Computed values

When Ba2SrS3 in P-3m1 is calculated with HSEsol, the calculated smallest direct gap is 3.317 eV.
We ran DFT-LDA on the cadmium oxide CdO in I4/m, tetragonal (remark: doubtful: it includes the strain energy of another functional's geometry) and found that its energy of formation is -1.07 eV/atom. Experimentally, CdO (monteponite, Fm-3m) has a formation enthalpy of -61.7 kcal/mol (298 K).
When AgAlSiTe4 in I-4, tetragonal is calculated with MACE-MPA-0 (machine-learned potential), the elastic constant C44 is 20.40 GPa, the Poisson's ratio (Hill average) is 0.284, the longitudinal speed of sound in a polycrystal is 3.066 km/s, the transverse speed of sound in a polycrystal is 1.685 km/s and the elastic Debye temperature is 176.0 K.
When a Sn substitutional on Al (SnAl) in CoPtNiAl intermetallic in Cm, monoclinic (1 of 9 replaced) is calculated with PET-OMat-S (machine-learned potential), the substitution energy is 1.83 eV.
When the (010) surface plane of vanadium molybdenum arsenide VMoAs4 in Cm, monoclinic (4.9 Å thick) is calculated with r2SCAN+SOC (remark: doubtful: it includes the strain energy of another functional's geometry), the surface energy is 1.53 J/m2.
We ran DFT (PBEsol) on the barium zirconium phosphide BaZrP2 in R-3m, rhombohedral (remark: without LO-TO splitting) and found that its top optical phonon is 311 cm-1.
We ran r2SCAN meta-GGA on the (11-20) surface plane of lithium barium phosphide LiBaP in P-6m2, hexagonal (17.5 Å thick) and found that its surface energy is 0.75 J/m2.
We ran r2SCAN+SOC on Ru3Sn2S2 in R-3m and found that its density of states within about 0.4 eV of the Fermi level is 0.922 states/eV per atom.
We ran DFT (PBEsol) on a neutral Se antisite on the Te site (SeTe) (site 2 of 2) in ordered CdSe0.2Te0.8 in I-4m2, tetragonal (30 atoms per supercell) (remark: doubtful: it relaxed to a cell whose proportions differ from the given one's by over 8%) and found that its calculated widest gap near the Fermi level is 0.490 eV and its calculated gap between filled and empty levels is 0.490 eV. In the lab, undoped CdSe0.2Te0.8 (alloy, F-43m) shows a band gap of 1.43 eV (photoluminescence).
We ran PET-OMat-S+D3(BJ) (machine-learned potential) on a neutral Sb vacancy (next to 1 Se and 5 Te) in a sheet of Sb6SeTe8 (30-atom cell, from the pure elements) and found that its defect formation energy is 1.46 eV.
We ran MVS on a Mn substitutional on Hf (MnHf) (13-fold site) in hafnium telluride Hf5Te4 in I4/m, tetragonal (1 of 15 replaced) and found that its density of states within about 0.4 eV of the Fermi level is 0.571 states/eV per atom, its spin polarisation near the Fermi level is 2.82 %, its net spin moment of the cell is 3.128 μB and its largest spin moment on one atom is 4.036 μB.
We ran MACE-MPA-0 (machine-learned potential) on the barium manganese iron phosphide BaMnFeP2 in I-4m2, tetragonal and found that its elastic constant C44 is 52.77 GPa, its Poisson's ratio (Hill average) is 0.266, its longitudinal speed of sound in a polycrystal is 5.139 km/s, its transverse speed of sound in a polycrystal is 2.900 km/s and its elastic Debye temperature is 364.4 K.